DFT results

[revTPSS] TaOsInZn (P4mm), at 8 GPa: density of states within about 0.2 eV of the Fermi energy = 0.635 states/eV per atom, Fermi velocity averaged over the Fermi surface = 4.386 10⁵ m/s
[DFT-PBE] NaCl-type LaAs (remark: without LO-TO splitting): top zone-centre optical mode = 120 cm-1
[PBE+D3(BJ)] ordered Hf0.75Zr0.25S2 (C2/m), under biaxial strain of +1.5% in the (100) plane: volume = 22 A^3/atom
[DFT-PBEsol] ordered W0.5Mo0.5O3 (P4/nmm), under biaxial strain of +0.5% in the (110) plane (remark: without LO-TO splitting): top zone-centre optical mode = 1036 cm-1
[PBE+D3(BJ)] Sn2S2SeTe (P3m1), -1.5% uniaxial strain along [0001]: volume = 25 A^3/atom
[PET-OMAD-S (machine-learned potential)] zinc-blende Si0.5Ge0.5, uniaxial strain ε = -2% along [111]: strain energy Es = 3.458 meV per atom, σ (uniaxial, tension positive) = -2.710 GPa
[hybrid DFT (HSE06)] GaTe, sheet, on the lattice of GaSe: computed direct gap Eg,dir = 2.999 eV
[DFT-PBE] ZnS (P3m1): volume = 20 A^3/atom [observed: ZnS (16-layer polytype, P63mc): volume 19.78 Å³/atom (diffraction)]
[PBE+U] Fe2MnO5 (Cmcm): volume = 12 A^3/atom
[DFT (LDA)] Ir2Ni6TaSi3 (Pm): density of states within about 0.4 eV of the Fermi energy = 0.499 states/eV per atom
[PET-OMat-S (machine-learned potential)] Cd2AgIn (F-43m): volume = 22 A^3/atom
[RPBE] MgAlCH (P4/mmm), uniaxial strain ε = +1.5% along [110]: density of states within about 0.2 eV of the Fermi energy = 0.114 states/eV per atom, strain energy Es = 1.024 meV per atom, σ (uniaxial, tension positive) = 2.115 GPa
[DFT-PBEsol] HfGe2SiO8 (Pm), under biaxial strain of +1.6% in the (001) plane: strain energy Es = 5.725 meV per atom, mean in-plane stress σ∥ (positive = tensile) = 5.886 GPa
[DFT-PBE] LuMg3 (Pm-3m): density of states within about 0.2 eV of the Fermi energy = 0.789 states/eV per atom, Fermi velocity averaged over the Fermi surface = 5.262 10⁵ m/s, GH = 15.27 GPa, E_VRH = 40.77 GPa, second-order elastic constant C11 = 44.88 GPa, second-order elastic constant C12 = 39.53 GPa
[DFT-PBE] spinel MgGa2O4 (Fd-3m), under biaxial strain of -1% in the (001) plane: volume = 11 A^3/atom
[WC] cubic Mn3Ga (Fm-3m), spins alternating (110) planes: volume = 12 A^3/atom